According to HSE03, Pt (Im-3m) has a volume of 15 Å³/atom. In experiments on Pt (Fm-3m), the volume is 15.09 Å³/atom (diffraction). According to PET-OMat-S (machine-learned potential), Sc2In2SbTe3 (Imm2) has a shear modulus (Hill average) of 17.49 GPa, a Young's modulus (Hill average) of 45.92 GPa, a Poisson's ratio (Hill average) of 0.313, a longitudinal speed of sound in a polycrystal of 3.346 km/s, a transverse speed of sound in a polycrystal of 1.746 km/s and an elastic Debye temperature of 187.5 K. At the r2SCAN level, Ti$_5$TaPt$_6$ (Cmmm) shows a density of 14.25 g/cm³, a mean distance to the nearest neighbour of 2.779 Å, a lattice constant a of 3.966 Å, a lattice constant b of 11.91 Å, a lattice constant c of 7.847 Å and a mean distance from the Pt site to its first shell of neighbours of 2.867 Å. According to r2SCAN, CoNiCu$_4$Al$_4$ (Cm) (P = 3 GPa) has a volume of 13 Å³/atom. According to PBEsol, HfAgSiAs (P4/nmm) has a density of 9.396 g/cm³, a mean distance to the nearest neighbour of 2.688 Å, a lattice constant a of 3.712 Å, a lattice constant c of 9.987 Å and a mean distance from the Ag site to its 8 nearest neighbours of 2.706 Å. At the r2SCAN+SOC level, Ti$_4$CoAg$_3$ (P4/mmm) shows a density of states within about 0.2 eV of the Fermi level of 0.875 states/eV per atom, a largest spin moment on one atom of 1.300 μB and a largest orbital moment on one atom, in size of 0.038 μB. According to LDA, PbCdSe$_2$ (Pmc2$_1$) has a theoretical band gap of 1.2 eV. According to r2SCAN+rVV10, CTe2 (Pbcn) (remark: doubtful: it includes the strain energy of another functional's geometry) has an energy of formation of 1.1 eV/atom. According to WC, wurtzite manganous sulfide (P = 1.5 GPa) (remark: not the ground state) has a theoretical band gap of 0.0 eV. At the r2SCAN level, Ba$_2$MoAgO$_6$ (C2/m) shows a volume of 14 Å³/atom. According to LDA, NbRe$_2$S$_4$Se$_2$ (P3m1) has a density of states within about 0.2 eV of the Fermi level of 0.750 states/eV per atom. At the MACE-MPA-0 (machine-learned potential) level, CoAu$_5$ (P4/mmm) (-0.75% (001) biaxial strain) shows a volume of 17 Å³/atom. According to r2SCAN, MnPd$_{11}$ (Immm) (antiferromagnetic order between adjacent (001) planes) has a density of states within about 0.4 eV of the Fermi level of 1.274 states/eV per atom and a largest spin moment on one atom of 4.118 μB. At the PBEsol level, NaPbSb (P6$_3$mc) shows a volume of 32 Å³/atom. At the SevenNet-0 (machine-learned potential) level, lanthanum orthotantalate (LaTaO$_4$) (P$\bar{4}$m2) shows a volume of 12 Å³/atom. As measured, LaTaO4 (Cmc21) has a volume of 13.61 Å³/atom (diffraction). At the PBEsol level, FeIr2 (P-3m1) (spins parallel) shows a net moment of 0.7 μB/atom. According to HISS, NbV$_3$Mo$_2$Si$_2$ (Pmm2) (+0.5% [010] uniaxial strain) has a density of states within about 0.2 eV of the Fermi level of 0.294 states/eV per atom, an energy relative to the unstrained cell of 0.471 meV/atom and a uniaxial stress, positive in tension of 2.121 GPa. At the r2SCAN level, LuTaN2O (P4mm) (at 10 GPa) shows an elastic constant C13 of 144.7 GPa, an elastic constant C33 of 199.2 GPa, an elastic constant C44 of 18.66 GPa and a Poisson's ratio (Hill average) of 0.378. At the r2SCAN+SOC level, PtPd$_4$Cu$_3$ (Pmmm) (remark: doubtful: it includes the strain energy of another functional's geometry) shows an energy of formation of -0.1 eV/atom. According to r2SCAN, Zn$_2$HgTe$_3$ (P1) (-1.2% [001] uniaxial strain) has an energy relative to the unstrained cell of 0.764 meV/atom and a uniaxial stress, positive in tension of -0.731 GPa. According to HSE06, La2YO2 (I4/mmm) (+2.4% uniaxial strain along [100]) has a density of states within about 0.2 eV of the Fermi level of 0.741 states/eV per atom. According to r2SCAN+D3(BJ), SbGa$_3$Se$_6$ (P2$_1$/m) (at the lattice parameters of SbAs$_3$Se$_6$) has a mean electron mass of 0.30 m_e. At the rev-vdW-DF2 level, MgSn$_3$O$_4$ (I4mm) shows a mean electron mass of 0.49 m_e. At the vdW-DF3-opt2 level, SrAuAs (P$\bar{6}$m2) shows a theoretical band gap of 0.0 eV.